Computed values

NaAu3O4 (space group C2/m) by r2SCAN meta-GGA → volume 15.1 A^3/atom
Na₂AuBi (space group Cmcm) by r2SCAN meta-GGA → ΔE_f -0.46 eV atom⁻¹
B1 CaO by r2SCAN meta-GGA → ΔE_f -3.23 eV atom⁻¹; vs experiment: formation enthalpy = -635.1 kJ/mol (cubic, 298 K)
andalusite (Al₂SiO₅) by HSE06 hybrid DFT → volume 10.7 A^3/atom; vs experiment: volume = 10.71 Å³/atom (295 K, diffraction)
hexagonal MnNiGa, (10-13) slab by r2SCAN meta-GGA → vacuum work function 4.27 eV
Na₂RuO₃ (space group C2/m) by PBEsol+DMFT at 600 K, paramagnetic → DMFT instantaneous local magnetic moment 2.05 μB, local magnetic moment at long times in dynamical mean-field theory 1.69 μB, DMFT gap in the paramagnetic phase 0.0 eV
Sr₂AuIn₅ (space group Cmcm), (1 1 2) slab by r2SCAN meta-GGA → γ_surf 0.59 J/m2
VSn₂ (space group Fddd), u: 5.9, double counting: fixed, bands: pbesol, kelvin: 600 by PBEsol+DMFT at 600 K with U = 5.9 eV and a fixed double counting → magnetic-ion PDOS normalized to the total DOS at the poorer DMFT gap edge (0 when the gap is absent or determined by a wide band) 0.00 %
KZnSb (space group P63/mmc) by AFQMC on cohesion (against r2SCAN) → cohesive energy correction ΔE_coh from AFQMC 0.01 eV atom⁻¹
BaAlF5 (space group P212121) by r2SCAN meta-GGA → volume 13.4 A^3/atom; vs experiment: volume = 13.55 Å³/atom (diffraction)
L12 ScAl3 (space group Pm-3m) by r2SCAN meta-GGA → density 3.06 g/cm^3, energy above the lowest-energy combination of other phases -83 meV/atom, energy of cohesion 4.18 eV atom⁻¹, density of states at the Fermi level 0.30 per eV per atom; vs experiment: density = 3.032 g/cm³ (X-ray density)
Na₃InF₆ (space group P2₁/c) by r2SCAN+rVV10 → modulus of rigidity 24 GPa, Young modulus 63 GPa
Th₂C₂Te (space group C2/c) by r2SCAN meta-GGA → modulus of rigidity 49 GPa, Young modulus 125 GPa
SrCaPb₆ (space group P4/mmm) by the RPA on formation and cohesion (on r2SCAN's orbitals) → cohesive energy E_coh from ACFDT-RPA 2.99 eV atom⁻¹, formation energy E_f at the RPA level -0.355 eV atom⁻¹
La₂GdO₃ (space group Immm), (0 1 0) slab by r2SCAN meta-GGA → γ_surf 1.17 J/m2
TmCoCl (space group P-3m1) by r2SCAN+rVV10 (remark: 4f moments left out; the magnetic order is undecided) → largest local moment 1.52 μB, magnetic polarization J 0.20 T, absolute DOS spin polarization at E_F 8 %, energy advantage of parallel spin alignment over the best alternative arrangement 0.0 meV per magnetic atom
LiRh₂Bi (space group Fm-3m) by r2SCAN+rVV10 → net spin moment 0.00 μ_B/atom
MgP2 (space group Pna21) by AFQMC on cohesion (with the RPA's size correction) → auxiliary-field QMC cohesive energy E_coh 3.33 eV atom⁻¹, relative correlation contribution to the cohesive energy 48 %
Ni₂Mo₃O₈ (space group P6₃mc) by HSE06 hybrid DFT → net spin moment 0.00 μ_B/atom
ThOsSi₃ (space group I4mm) by r2SCAN meta-GGA → density 9.40 g/cm^3, energy above the lowest-energy combination of other phases -30 meV/atom, energy of cohesion 6.28 eV atom⁻¹, density of states at the Fermi level 0.29 per eV per atom
Ca₂PF (space group Pmmn), (0 0 1) slab by r2SCAN meta-GGA → γ_surf 0.69 J/m2
MgZn2Te3 (space group Cc) by derived from the RPA on the volume (on r2SCAN's orbitals) → density (RPA) 4.94 g/cm^3
FeVMoO₇ (space group P-1) by r2SCAN+U → volume 14.4 A^3/atom; vs experiment: volume = 14.30 Å³/atom (153 K, diffraction)
Sc2GeTe4 (space group C2/m) by HSE06 hybrid DFT → calculated energy gap 0.84 eV